Calculated properties

| compound | space group | case | measured | theory | result |
|---|---|---|---|---|---|
| EuLu2O4 | Pnma | - | - | r2SCAN | G 76 GPa; E 192 GPa |
| Sr2Ir2Cu | Immm, orthorhombic | - | - | r2SCAN | magnetic moment 0.00 μ_B/atom |
| CaCN2 | R-3m | - | volume = 14.54 Å³/atom (diffraction) | r2SCANh | cell volume per atom 14.5 A^3/atom |
| Zr4Zn2O | Fd-3m | (311) surface | - | r2SCAN | surface energy 1.86 J m-2 |
| Mg2CdTe3 | Cc, monoclinic | - | - | r2SCAN+rVV10 | magnetic moment 0.00 μ_B/atom |
| cesium metaphosphate | P2_1/c, monoclinic | - | - | r2SCAN+rVV10 | r2SCAN-BTE κl ∥ a at 300 K 0.96 W/m-K; κph(300 K) parallel to b from the Peierls–Boltzmann equation at the r²SCAN level 3.56 W/m-K; r2SCAN BTE lattice thermal conductivity along c at 300 K 1.06 W/m-K; phonon mean free path at which the normalized cumulative κL reaches 0.5 (BTE with r2SCAN, T = 300 K) 6.6 nm; r2SCAN-BTE orientationally averaged lattice thermal conductivity at 300 K in the isotopically pure limit 1.92 W/m-K; four-phonon contribution to the total scattering rate of heat-carrying phonons at 300 K (BTE, r2SCAN) 20.1 % |
| Sr2Rh12Sn7(12-31) | P-6, hexagonal | - | - | PBEsol | surface energy 1.45 J m-2 |
| MgGa2GeN4 | I-42m | (102) surface | - | r2SCAN | valence band maximum below the vacuum level 5.26 eV |
| AgHg2AlSe4 | I-42m | - | - | HSE06 | magnetic moment 0.00 μ_B/atom |
| spinel magnesium indium sulfide | - | - | - | r2SCAN | largest principal value of the r2SCAN BTE lattice thermal conductivity tensor at 300 K 6.68 W/m-K |
| In2TiF6 | P-3m1, trigonal | - | - | HSE06 | theoretical Eg (direct) 3.61 eV |
| Rb2HgSnTe4 | I-42m | temperature: 300 | - | PBEsol | maximum directional κ_lat at T = 300 K from the phonon BTE with PBEsol force constants 0.83 W/m-K; average lattice thermal conductivity of the isotopically pure crystal at 300 K (BTE, PBEsol) 0.55 W/m-K; 4ph share of the total scattering rate of heat-carrying phonons in a PBEsol phonon BTE calculation at 300 K 14.8 %; phonon mean free path at 50% cumulative lattice thermal conductivity at 300 K (BTE, PBEsol) 8.6 nm; a-axis lattice thermal conductivity at 300 K (BTE, PBEsol) 0.41 W/m-K; PBEsol phonon thermal conductivity in the b direction at 300 K from Boltzmann transport theory 0.41 W/m-K |
| Hf4In5Al | P4/m, tetragonal | - | - | r2SCAN | G 61 GPa; E 152 GPa |
| orthorhombic perovskite lanthanum scandate | - | - | LaScO3 (Pnma): refractive index = 2.15 (film, ellipsometry at 400 nm) | HSE06, on the structure from r2SCAN, of the electrons alone, at long wavelengths | Δn (HSE06) 0.037; refractive index from the HSE06 hybrid functional 2.074 |
| Pb3(AsO4)2 | C2/c | - | Pb3(AsO4)2 (P21/c): volume = 15.04 Å³/atom (diffraction) | HSE06 | cell volume per atom 17.3 A^3/atom |
| Ca3Al2Sb4(100) | Pnnm, orthorhombic | - | - | r2SCAN | surface energy 0.50 J m-2 |